{"formula": "CrFe3Co4", "sg": "Fmm2", "xc": "PET-OMat-S (machine-learned potential)", "formation energy [eV atom⁻¹]": 0.0}
{"formula": "tetragonal CrPd₁₄Ga", "sg": "#123", "case": "neutral Cr(Pd) defect (site 2 of 5), 32-atom cell", "xc": "DFT-PBEsol", "electronic DOS in a window of about ±0.4 eV centered on the Fermi energy [states/eV per atom]": 1.225, "spin polarization near EF [%]": 21.59, "largest local spin magnetic moment μ_spin [μ_B]": 2.933}
{"formula": "rhombohedral AgF₂H", "sg": "#166", "case": "(112̄0)-oriented surface, 7.4 Å film", "xc": "DFT-PBEsol", "surface energy γ [J m⁻²]": 0.2}
{"formula": "4H-SiC", "sg": "P63mc", "case": "Ti substituting for Si (site 1 of 2), 2.78% Ti", "xc": "DFT-PBEsol", "theoretical maximum gap around the Fermi energy [eV]": 2.065, "theoretical E_gap (HOMO-LUMO) [eV]": 2.065, "experimental value": "undoped SiC (4H, P63mc): band gap 3.2 eV (300 K)"}
{"formula": "rhombohedral La₂S₃", "sg": "#167", "xc": "PET-MAD-S 1.6 (machine-learned potential)", "V/N [Å³ per atom]": 30, "experimental value": "La2S3 (Pnma): volume 25.78 Å³/atom (diffraction)"}
{"formula": "tetragonal Zr₂Cu₂GeSiP₂", "sg": "#115", "xc": "optB88-vdW", "electronic DOS in a window of about ±0.4 eV centered on the Fermi energy [states/eV per atom]": 0.171}
{"formula": "monoclinic SrCa₃Pd₂Ni₂As₈", "sg": "#8", "xc": "DFT-PBEsol", "formation energy [eV atom⁻¹]": -0.7}
{"formula": "VCr2", "sg": "Cmcm", "case": "(010) surface, 6.1 Å film", "xc": "DFT (LDA)", "theoretical E_gap [eV]": 0.0}
{"formula": "tetragonal V₄Al₅", "sg": "#139", "xc": "DFT-r2SCAN", "electronic DOS in a window of about ±0.2 eV centered on the Fermi energy [states/eV per atom]": 0.580}
{"formula": "tetragonal Ca₂CoC", "sg": "#122", "case": "Ba(Ca) defect, 1 in 12", "xc": "DFT-PBEsol", "electronic DOS in a window of about ±0.4 eV centered on the Fermi energy [states/eV per atom]": 0.613}
{"formula": "L10 CoPt", "sg": "#123", "xc": "PBEsol+DMFT", "highest long-lived on-site d-electron moment in the paramagnetic (PM) phase [μ_B]": 1.413, "maximum instantaneous local moment of a d shell [μ_B]": 1.850}
{"formula": "tetragonal YNbO4", "sg": "I41/a", "case": "(001) surface, 5.4 Å film", "xc": "HSE12", "EA [eV]": 2.2}